Computed values

| Crystal | Space group | Case | Functional | Remark | Result | measured |
|---|---|---|---|---|---|---|
| ordered Ge1.5Si1.5C | Pm | +1% biaxial strain in the (001) plane | GFN1-xTB (tight binding) | - | atomic volume 18.1 Å³/atom | - |
| Mn4CoIr3 | I4/mmm | - | r2SCAN | - | magnetic moment 2.01 μ_B/atom | - |
| Ag7Mg | Fmmm | - | HSE06 | - | DOS near EF (about ±0.2 eV) 0.250 states/eV per atom | - |
| SiTe | C2 | +0.5% uniaxial strain along [100] | HSE06+D3 | - | atomic volume 31.1 Å³/atom | - |
| CaPb2Te3 | P-3m1 | - | r2SCAN | - | second-order elastic constant C13 31.16 GPa; second-order elastic constant C33 63.87 GPa; second-order elastic constant C44 36.95 GPa; Poisson's ratio (Hill) 0.250; aggregate compressional wave velocity VP 3.326 km/s; isotropic aggregate VS 1.920 km/s | - |
| Sc5Sn4 | C2/m | - | r2SCAN | - | formation energy -0.65 eV per atom | - |
| Zn5HgSe3Te3 | P3m1 | at 1 GPa | HSE06 | - | computed bandgap energy 1.27 eV | - |
| TiRuAs | P-62m | - | PBEsol | - | DOS near EF (about ±0.2 eV) 0.773 states/eV per atom | - |
| SnAg3Au3In5 | P3m1 | - | PET-OMat-S (machine-learned potential) | - | second-order elastic constant C44 16.70 GPa; Poisson's ratio (Hill) 0.373; aggregate compressional wave velocity VP 2.902 km/s; isotropic aggregate VS 1.304 km/s; θD from the mean sound velocity 152.2 K | - |
| W2TiTe6 | P-6m2 | - | HSE06 | doubtful: it includes the strain energy of another functional's geometry | formation energy -0.31 eV per atom | - |
| K3FeO4 | I4/mmm | - | PBEsol | - | formation energy -1.28 eV per atom | - |
| Pd9CuSn2 | P4/mmm | +2% uniaxial strain along [110] | r2SCAN | - | lattice parameter a 4.034 angstrom; lattice parameter c 11.46 angstrom; ρ 11.21 g/cm3; mean distance to the closest neighbouring atom 2.756 angstrom; shortest center-to-vertex distance in the Sn coordination polyhedron 2.783 angstrom; maximum first-shell Sn–neighbour separation r_max 2.878 angstrom | - |
| CoFe3Ni4 | P4/mmm | - | EAM (force field) | - | Hill-averaged shear modulus GH 59.22 GPa; VRH Young's modulus 156.9 GPa; second-order elastic constant C11 269.9 GPa; second-order elastic constant C12 46.34 GPa; second-order elastic constant C13 131.5 GPa; second-order elastic constant C33 182.5 GPa | - |
| CaMg2P2 | I4/mmm | - | TASK | - | mh* (harmonic average over directions) 0.457 m_e | - |
| C12H10Cl2HgN2O4 | P-1 | -1.5% biaxial strain in the (001) plane | PET-OMat-S+D3(BJ) (machine-learned potential) | - | atomic volume 11.1 Å³/atom | unstrained C12H10Cl2HgN2O4 (P-1): volume = 11.63 Å³/atom (298 K, diffraction) |
| Ba2TlSbO6 | P4/mmm | - | MACE-MPA-0 (machine-learned potential) | - | second-order elastic constant C44 44.16 GPa; Poisson's ratio (Hill) 0.265; aggregate compressional wave velocity VP 4.837 km/s; isotropic aggregate VS 2.736 km/s; θD from the mean sound velocity 361.3 K | - |
| CmPd3 | Pm-3m | -1.5% uniaxial strain along [110] | HSE06 | - | DOS near EF (about ±0.4 eV) 0.230 states/eV per atom; largest local magnetic moment (spin contribution) 6.780 μB | - |
| CsCd4Bi3 | P4/mmm | - | LDA | - | DOS near EF (about ±0.2 eV) 0.192 states/eV per atom | - |
| ZrNbC2 | P-6m2 | at 5 GPa | OFR2 | - | computed bandgap energy 0.00 eV | - |
| Fe7InCN | P42/mmc | - | HISS | doubtful: the cells may be in different spin or electronic states, so their differences needn't come from the stated change | DOS near EF (about ±0.4 eV) 0.149 states/eV per atom; spin polarization near the Fermi level -34.96 %; largest local magnetic moment (spin contribution) 3.171 μB | - |
| FeAl4 | I4/m | - | HSE06 | - | formation energy 0.13 eV per atom | - |
| MgScZn | P4/nmm | - | PBEsol | without LO-TO splitting | top zone-centre optical mode 250 cm⁻¹ | - |
| C4H14Br2CoN2O6 | P21/c | on the lattice of C4H14Cl2CoN2O6 | PBEsol | without LO-TO splitting | top zone-centre optical mode 3379 cm⁻¹ | - |
| Cr2Fe | P-3m1 | - | AM05 | - | computed bandgap energy 0.00 eV | - |